Computed values

Formula  Symmetry  Case  Theory  Remark  Result  experiment
gray antimony (Sb)  -  -  vdW-DF-C09  doubtful  density of states within about 0.2 eV of the Fermi level 0.064 states/eV per atom  -
HfSeTe  P-3m1  on the lattice of MoSeTe  PBE+D3(BJ)  -  density of states within about 0.2 eV of the Fermi level 0.762 states/eV per atom  -
fluorite-type CoSi2  Fm-3m  -1.2% biaxial strain in the (001) plane  DFT (r2SCAN)  -  density of states within about 0.2 eV of the Fermi level 0.319 states/eV per atom; mean Fermi velocity 7.864 10⁵ m/s; energy relative to the unstrained cell 2.325 meV/atom; mean in-plane stress, positive in tension -2.569 GPa  -
WTaSe$_4$  -  nanosheet  DFT (r2SCAN)  -  density of states within about 0.2 eV of the Fermi level 0.519 states/eV per atom  -
SnSe  P42/mmc  -  DFT-LDA  -  density of states within about 0.2 eV of the Fermi level 0.525 states/eV per atom; mean Fermi velocity 5.909 10⁵ m/s  -
Sc$_2$BiTiO$_6$  R32  external pressure of 2 GPa  AM05+U  doubtful  density of states within about 0.2 eV of the Fermi level 0.231 states/eV per atom; spin polarisation near the Fermi level 31.35 %  -
NiCo$_2$Si$_6$  I4/mmm  -1% biaxial strain parallel to (001)  DFT (PBEsol)  -  density of states within about 0.2 eV of the Fermi level 0.235 states/eV per atom; energy relative to the unstrained cell 1.877 meV/atom; mean in-plane stress, positive in tension -2.345 GPa  -
Mn3FePd3Ni  Imm2  -1.5% uniaxial strain along [100]  DFT (PBE)  not the ground state  density of states within about 0.2 eV of the Fermi level 0.751 states/eV per atom; spin polarisation near the Fermi level -63.27 %; largest spin moment on one atom 3.703 μB  -
η2-CuAl  -  -  DFT (PBE)  -  density of states within about 0.2 eV of the Fermi level 0.198 states/eV per atom  -
TaC  P-6m2  on the lattice of MoC  DFT (PBEsol)  -  density of states within about 0.2 eV of the Fermi level 0.667 states/eV per atom; mean Fermi velocity 4.401 10⁵ m/s; shear modulus (Hill average) 195.9 GPa; Young's modulus (Hill average) 515.2 GPa; elastic constant C11 743.9 GPa; elastic constant C12 330.6 GPa  unstrained TaC (Fm-3m): shear modulus 216 GPa (room-temperature experiment of Brown et al. 1966), Young's modulus 560 GPa
Ni$_2$Ir$_3$Ag  P3m1  -  DFT (PBE)  -  density of states within about 0.2 eV of the Fermi level 1.249 states/eV per atom; spin polarisation near the Fermi level -14.51 %; largest spin moment on one atom 0.752 μB  -
Zr$_2$NCl  P$\bar{6}$m2  +2.4% (0001) biaxial strain, out-of-plane dimension fixed  MS2  -  density of states within about 0.2 eV of the Fermi level 0.432 states/eV per atom; mean Fermi velocity 3.725 10⁵ m/s  -
ordered CoGa$_{0.5}$Al$_{0.5}$  P4/mmm  -  DFT-LDA  -  density of states within about 0.2 eV of the Fermi level 0.524 states/eV per atom; mean Fermi velocity 2.598 10⁵ m/s  -
CoRu  Cmmm  -  WC  -  density of states within about 0.2 eV of the Fermi level 1.613 states/eV per atom; mean Fermi velocity 3.328 10⁵ m/s; spin polarisation near the Fermi level -20.58 %; largest spin moment on one atom 1.715 μB  -
Y2AgO4  I4/mmm  -  DFT (r2SCAN)  doubtful  density of states within about 0.2 eV of the Fermi level 0.072 states/eV per atom  -
Al$_4$Ag  I4/mmm  -  DFT-LDA  -  density of states within about 0.2 eV of the Fermi level 0.329 states/eV per atom  -
SnTiTe$_4$  P2/m  at the lattice parameters of ZrSnTe$_4$  optB88-vdW  -  density of states within about 0.2 eV of the Fermi level 0.602 states/eV per atom  -
ZrTaC2  R-3m  -  DFT (PBEsol)  -  density of states within about 0.2 eV of the Fermi level 0.284 states/eV per atom; mean Fermi velocity 7.233 10⁵ m/s  -
alpha-NiS  -  +1% biaxial strain parallel to (0001)  DFT-LDA  -  density of states within about 0.2 eV of the Fermi level 0.603 states/eV per atom; mean Fermi velocity 3.753 10⁵ m/s; energy relative to the unstrained cell 1.973 meV/atom  -
hexagonal close-packed Li  -  -  DFT (PBEsol)  -  density of states within about 0.2 eV of the Fermi level 0.490 states/eV per atom  -
Co$_2$RhRu  C2/m  -1% biaxial strain parallel to (100)  DFT (PBE)  -  density of states within about 0.2 eV of the Fermi level 1.496 states/eV per atom; mean Fermi velocity 3.061 10⁵ m/s; spin polarisation near the Fermi level -13.04 %; largest spin moment on one atom 1.332 μB; energy relative to the unstrained cell 4.426 meV/atom; mean in-plane stress, positive in tension -5.592 GPa  -
Co2AgAu  P-6m2  +2.25% uniaxial strain along [1-100]  DFT (PBEsol)  -  density of states within about 0.2 eV of the Fermi level 1.224 states/eV per atom; spin polarisation near the Fermi level -74.85 %; largest spin moment on one atom 1.861 μB; energy relative to the unstrained cell 3.222 meV/atom; uniaxial stress, positive in tension 3.308 GPa  -
CoSi  P6$_3$/mmc  -  DFT (PBE)  -  density of states within about 0.2 eV of the Fermi level 0.509 states/eV per atom; energy relative to the P213 structure 251.1 meV/atom  -
MgCu$_3$  P$\bar{3}$m1  external pressure of 2 GPa  DFT (PBE)  -  density of states within about 0.2 eV of the Fermi level 0.299 states/eV per atom; mean Fermi velocity 9.513 10⁵ m/s  -